monoclinic Sc4CN (space group P2/m, No. 10)
functional: DFT-r2SCAN
average volume per atom: 17.0 A^3/atom

orthorhombic HfZrIr (space group Fmmm, No. 69)
functional: DFT-r2SCAN
average volume per atom: 20.1 A^3/atom

orthorhombic Mg3Cu2Si2 (space group Pbcm, No. 57)
functional: DFT-r2SCAN
average volume per atom: 16.3 A^3/atom

Ba15CaCu8O24 (space group C2)
functional: r2SCAN+U
average volume per atom: 16.8 A^3/atom

CrThSbO6 (space group P-31c)
functional: r2SCAN+U
average volume per atom: 13.0 A^3/atom

orthorhombic silver selenide (space group Pnma, No. 62)
functional: r2SCAN+rVV10
average volume per atom: 19.9 A^3/atom
experiment: Ag2Se (P212121): volume = 19.80 Å³/atom (diffraction)

orthorhombic YNiSn (space group Pnma, No. 62)
functional: DFT-r2SCAN
average volume per atom: 20.2 A^3/atom
experiment: volume = 20.23 Å³/atom (diffraction)

tetragonal Mn3Ni9Ga3Al (space group P4/mmm, No. 123)
functional: DFT-r2SCAN
average volume per atom: 11.8 A^3/atom

monoclinic Ca5VO6 (space group C2/m, No. 12)
functional: r2SCAN+U
average volume per atom: 13.1 A^3/atom

orthorhombic Sc4Te3Se (space group Cmmm, No. 65)
functional: r2SCAN+rVV10
average volume per atom: 23.9 A^3/atom

triclinic niobium trisulfide
functional: r2SCAN+rVV10
average volume per atom: 19.2 A^3/atom

cubic Ca6VO8 (space group Fm-3m, No. 225)
functional: DFT-r2SCAN
average volume per atom: 13.8 A^3/atom